Computed values

crystal, space group, system, method, remark, result, measured
tetragonal perovskite barium titanate, -, -, GW (G0W0 from PBE), -, calculated E_g 3.3 eV, band gap = 3.4 eV
Ca2Ir2O5, Pbam, -, DFT (LDA), doubtful: it includes the strain energy of another functional's geometry, E_form -1.9 eV per atom, -
Hg4 Se3 Te1, P-43m, -, PET-OMat-S (machine-learned potential), -, E_form -0.2 eV per atom, -
wurtzite ZnSe, P63mc, -, DFT-PBE, -, calculated lowest direct bandgap 1.182 eV, band gap = 2.8 eV (wurtzite)
Mo1 Nb1 S2 Se2, P3m1, ordered P3m1 structure with 20% unlike-atom pairs, r2SCAN+D3(BJ)-ATM+SOC, doubtful: it includes the strain energy of another functional's geometry, energy difference ΔE with respect to the P3m1 arrangement having 40% dissimilar-atom pairs -9.124 meV per atom, -
N3 Nb1 Zr2, I4/mmm, +0.5% uniaxial strain parallel to [001], SevenNet-0 (machine-learned potential), -, average volume per atom 12 A^3/atom, -
Heusler TaRu2Al, Fm-3m, -, r2SCAN+rVV10, -, mean density of states in a window of roughly ±0.2 eV centred on E_F 0.016 states/eV per atom; VRH shear modulus G 152.1 GPa; modulus of elasticity (Hill average) 383.1 GPa; elastic modulus C11 478.5 GPa; elastic modulus C12 159.3 GPa; elastic modulus C44 147.2 GPa, -
Cd1 S2 Sn1, R3m, -, PBE+D3(BJ), -, bulk modulus B 26 GPa, -
manganese(II) oxide, R-3m, -, DFT-PBEsol, -, average volume per atom 10 A^3/atom, MnO (Fm-3m): volume = 10.99 Å³/atom (diffraction)
Hf1 Nb1 O6 Pb2, P4/mmm, -, MACE-MPA-0 (machine-learned potential), without LO-TO splitting, highest Γ-point phonon frequency 647 cm-1, -
InAuO, P4/mmm, -, DFT-PBEsol, -, E_form 0.0 eV per atom, -
bcc sodium, -, -, DFT-PBEsol, -, mean density of states in a window of roughly ±0.2 eV centred on E_F 0.457 states/eV per atom; avg. Fermi velocity v_F 10.70 10⁵ m/s, -
Al2 Ga2 P1 Sb3, Pm, -, DFT-PBEsol, -, bulk modulus B 57 GPa, -
Li2La2Ti3O10, I4/mmm, at 16 GPa, PBEsol+U, -, calculated lowest direct bandgap 2.535 eV, Li2La2Ti3O10 (I4/mmm) at ambient pressure: band gap = 3.64 eV (powder)
Fe2P-type barium chloride, -, "-1.5% [11-20] uniaxial strain, lateral dimensions fixed", DFT-PBEsol, -, electron band mass 0.59 m0, -
Ni1 S3 Sb1, C2/m, at p = 4.5 GPa, rVV10, -, cell parameter a 6.646 Å; b 10.56 Å; c 5.913 Å; mass density 4.842 g cm⁻³; nearest-neighbor distance averaged over all atoms 2.360 Å; shortest S–neighbor distance in the first coordination shell 2.306 Å, -